crystal & symmetry & case & functional & formation enthalpy [eV atom⁻¹] & expt. \\
\hline
BaAg$_2$SnS$_4$ & I222, #23 & - & r2SCAN meta-GGA & -0.93 & - \\
LaNi$_9$Si$_2$ & I4$_1$/amd, #141 & - & r2SCAN meta-GGA & -0.43 & - \\
HBr phase III & Cmc21 & - & r2SCAN+rVV10 & -0.26 & - \\
ZrAsTe & Immm & - & r2SCAN+rVV10 & -1.04 & - \\
sulfur dibromide & R$\bar{3}$, #148 & - & r2SCAN+D4 & 0.04 & - \\
BaCu5Al2Ge & Cmcm & - & r2SCAN meta-GGA & -0.16 & - \\
orthorhombic ReTiBa$_{4}$O$_{8}$ & Cmmm & - & r2SCAN meta-GGA & -2.89 & - \\
Ba$_3$Hf$_2$GeO$_9$ & R$\bar{3}$m, #166 & - & r2SCANh & -3.27 & - \\
Li$_3$Ca$_2$Mg & P6$_3$/mmc, #194 & - & DFT (PBE) & -0.05 & - \\
BaGaSi & P$\bar{6}$m2, #187 & - & r2SCAN meta-GGA & -0.56 & - \\
U$_2$Al$_3$C$_4$ & P6$_3$/mmc, #194 & - & r2SCAN meta-GGA & -0.30 & - \\
Ti6SnBSb & P-6 & no spin & r2SCAN meta-GGA & -0.54 & - \\
CoMnN2 & Pna21 & - & r2SCAN meta-GGA & -0.19 & - \\
Ba$_2$Au$_{15}$As$_2$ & C2/m, #12 & no spin & r2SCAN meta-GGA & -0.26 & - \\
CsFe$_4$Sb$_{12}$ & Im$\bar{3}$, #204 & - & r2SCAN meta-GGA & 0.00 & - \\
rock-salt cesium hydride & Fm$\bar{3}$m, #225 & - & r2SCAN+rVV10 & -0.29 & formation enthalpy -54.2 kJ/mol (at 298 K, from a table of recommended values) \\